Within DFT (r2SCAN), LaAu6Si2 (P4/mmm) (-0.8% biaxial strain in the (001) plane) is found to have a lattice parameter a of 4.407 angstrom, a lattice parameter c of 8.659 angstrom, a ρ of 13.59 g/cm^3, a mean nearest-neighbor separation of 2.661 angstrom, a shortest La–neighbor distance in the first coordination shell of 3.263 angstrom and a distance from La to its farthest first-shell neighbor of 3.338 angstrom.
Within DFT (PBEsol), BaAg2GeS4 (I222) is found to have a lattice parameter a of 6.664 angstrom, a cell parameter along the b axis of 6.897 angstrom, a lattice parameter c of 7.949 angstrom, a ρ of 5.035 g/cm^3 and a mean nearest-neighbor separation of 2.408 angstrom. Experimentally, BaAg2GeS4 (tetragonal, I-42m) has a density of 4.898 g/cm³ (calculated from X-ray cell).
ZrMnPt2 (Pmmm) ((001) plane strained biaxially by +1%) was studied in DFT (PBEsol) (remark: not the ground state), where its lattice parameter a equals 3.882 angstrom, its cell parameter along the b axis equals 4.003 angstrom, its lattice parameter c equals 4.012 angstrom, its ρ equals 14.28 g/cm^3, its mean nearest-neighbor separation equals 2.788 angstrom and its shortest Zr–neighbor distance in the first coordination shell equals 2.788 angstrom.
LaCoSi (P4/nmm) was studied in DFT (PBEsol), where its lattice parameter a equals 4.000 angstrom, its lattice parameter c equals 7.161 angstrom, its ρ equals 6.548 g/cm^3 and its mean nearest-neighbor separation equals 2.540 angstrom. In the lab, it shows a = 4.083, c = 7.194 Å.